Simulation summary

r²SCAN gives chalcopyrite BeSnAs2(001) a surface energy per unit area of 0.93 J/m2.

AMSET without the carriers' screening of phonons (r2SCAN's bands fitted to HSE06's, with spin-orbit coupling) predicts that CsZn4P3 (P4/mmm) has a μ_e (AMSET, 900 K) of 23 cm²/(V s), a maximum n-type power factor at 900 K (AMSET) of 5.6 μW/(cm K²), a Seebeck coefficient calculated with AMSET at 900 K and an electron concentration of 10¹⁹ cm⁻³ of -316 uV/K, a maximum n-type thermoelectric figure of merit at 900 K for an assumed κ_L of 0.41, an electron mobility μ_e at 900 K along the second-highest-mobility axis (AMSET) of 34 cm²/(V s) and a 1/τ_POP (electrons, pure crystal, 900 K) of 245.0 per ps.

r²SCAN gives LaIrGe3 (I4mm) a formation energy from the elements of -0.78 eV per atom.

r2SCAN+rVV10 gives CePt2B2C (I4/mmm) a theoretical density of 11.91 g/cc, a formation energy with respect to competing phases of 3 meV/atom, a cohesive energy per atom of 6.86 eV per atom and a density of states at the Fermi level of 0.47 per eV per atom.

r2SCAN, from the optical spectrum predicts that Ca6Al2O (C2/m) has an intraband plasma frequency of 2.62 eV.

strained cells' stresses (r2SCAN+rVV10) predicts that SbPO4 (P21/m) has a longitudinal modulus used as AMSET input of 79 GPa.

r2SCANh predicts that delafossite AgGaO2 (R-3m) has a computed minimum vertical gap between the valence and conduction bands of 3.23 eV, a computed band-gap energy (incl. SOC) of 1.88 eV, a theoretical density of 7.32 g/cc and a formation energy with respect to competing phases of -57 meV/atom. In experiments on it, the band gap is 2.4 eV (α). In experiments on AgGaO2 (β, cristobalite structure, Pna21), the band gap is 2.18 eV.

r²SCAN gives Hf4GaN2(10-13) (P63/mmc) a work function Φ of 3.94 eV.

r²SCAN gives the (100) surface of brüggenite (Ca(IO3)2·H2O) a surface energy per unit area of 0.31 J/m2.

r²SCAN gives Cu2HgIn2S5 (Cm) a theoretical density of 5.39 g/cc, a formation energy with respect to competing phases of 13 meV/atom and a cohesive energy per atom of 3.33 eV per atom.

DD-RSH-CAM with spin-orbit coupling gives InAl2F9 (P321) a computed DD-RSH-CAM direct–fundamental gap difference E_g,dir − E_g of 0.10 eV.

r²SCAN gives CsPN2 (C2/c) a theoretical density of 4.02 g/cc, a formation energy with respect to competing phases of -31 meV/atom and a cohesive energy per atom of 4.09 eV per atom.

Meep, on r2SCAN+rVV10 with the gap of HSE06 gives CsDyCdTe3 (Cmcm) an extinction ratio of the wire grid at 193 nm of 23.0 dB and a 193 nm transmittance as a wire-grid polarizer of 29 %.

r2SCAN+rVV10 gives Mg7Ga (P4/mmm) a theoretical density of 2.33 g/cc, a formation energy with respect to competing phases of 51 meV/atom, a cohesive energy per atom of 1.98 eV per atom and a density of states at the Fermi level of 0.36 per eV per atom.

HSE predicts that chalcopyrite CuGaSe2 has a computed bandgap of 1.41 eV. As measured, it has a band gap of 1.65 eV (optical absorption).

r²SCAN predicts that AgAlGeO4 (R3c) has a magnetic moment per atom of 0.00 μB/atom.